First-principles data

- α-Li₃AlH₆: DFT-r2SCAN mean energy to give off all its H2 0.96 eV per molecule, mass that it can give off as H2 11.23 %
- LiSrSb (Pnma): DFT-r2SCAN net magnetic moment 0.00 μB/atom
- PrRhGe₃ (I4mm): DFT-r2SCAN formation energy -0.75 eV/atom
- LiNb₆Cl₁₉ (Pmma): r²SCAN+rVV10 shear modulus 13 GPa, Young's modulus 34 GPa
- La₂Au₁₇ (R-3m): DFT-r2SCAN net magnetic moment 0.00 μB/atom
- CuGa3P2Se2 (P-4m2): DFT-r2SCAN density 4.87 g/cm³, energy above competing phases 8 meV/atom, cohesive energy 3.57 eV/atom
- K₃PO₄ (Pnma): DFT-HSE06 calculated band gap 5.82 eV
- Ba₃AsN (Pm-3m): DFT-HSE06 calculated least direct gap 0.68 eV
- Hg₂ZnS₃ (Cmc2₁): DFT-r2SCAN electronic permittivity by r2SCAN 7.60
- Ca₃(AsO₄)₂ (R-3m): DFT-HSE06 calculated band gap 6.19 eV
- Ba₂SnS₄ (100) surface (P2₁/c): DFT-r2SCAN surface energy 0.41 J/m2
- pyrochlore Y₂Ti₂O₇: DFT-r2SCAN bulk modulus 204 GPa; vs measured: bulk modulus 204 GPa (high-pressure X-ray diffraction)
- Ba4SnS5 (I4): r²SCAN+rVV10 calculated least direct gap 2.41 eV
- SrZn₂As₂ (P-3m1): DFT-HSE06 calculated band gap 1.15 eV
- Tl₃S₂ (110) surface (P2₁/m): r²SCAN+rVV10 ionization energy 4.54 eV
- SrNi₄O₈ (R-3m): r²SCAN+DMFT at 600 K magnetic ions' share of the states at the poorer edge of that gap 0.00 %
- Ba₄P₂O (001) surface (Cmce): DFT-r2SCAN surface energy 0.51 J/m2
- antiperovskite Ti3InC (Pm-3m): DFT-r2SCAN phonon-limited resistivity at 300 K along the best direction in r2SCAN 43.12 μΩ cm, ratio of the highest to the lowest resistivity by direction in r2SCAN 1.00, phonon-limited resistivity at 77 K by Ziman's formula in r2SCAN 5.21 μΩ cm, rise of the phonon-limited resistivity with temperature at 300 K in r2SCAN 0.389 % per K, Drude lifetime of the electrons at 300 K in r2SCAN 13.7 fs, plasma energy in r2SCAN 2.88 eV
- Rb₂KAlO₃ (C2/m): the RPA on the volume (on r²SCAN's orbitals) volume by the RPA 18.58 Å³ per atom
- InF₃ (01-15) surface (R-3c): DFT-r2SCAN surface energy 0.76 J/m2
- elpasolite Rb₂NaGaF₆: DFT-HSE06 calculated band gap 8.67 eV
- Ti₃GeN₂ (10-12) surface (P6₃/mmc): DFT-PBEsol work function 3.53 eV
- Zr₃Cr₂Ga₆ (101) surface (Pmmn): DFT-r2SCAN surface energy 1.61 J/m2
- Mo₂O₅ (I-4): r²SCAN+U volume 13.5 Å³/atom
- TaMnCo₄ (210) surface (F-43m): DFT-r2SCAN surface energy 2.78 J/m2
- Sr₂CuO₂Se (P4/mmm): DFT-r2SCAN formation energy -2.08 eV/atom
- FePt₂N (P4/nmm): DFT-r2SCAN formation energy 0.13 eV/atom
- Ag₃Au₃In (P6₃/m): DFT-r2SCAN volume 17.9 Å³/atom
- stannite Cu₂MnGeTe₄: DFT-r2SCAN density 5.70 g/cm³, energy above competing phases 22 meV/atom, cohesive energy 3.22 eV/atom
- Hf₃Te₄ (11-20) surface (P6₃/m): DFT-r2SCAN surface energy 0.60 J/m2
- Mn₃CoP₄ (Pm): DFT-r2SCAN volume 12.1 Å³/atom
- Na8Si7O18 (R-3m): DFT-r2SCAN formation energy -2.67 eV/atom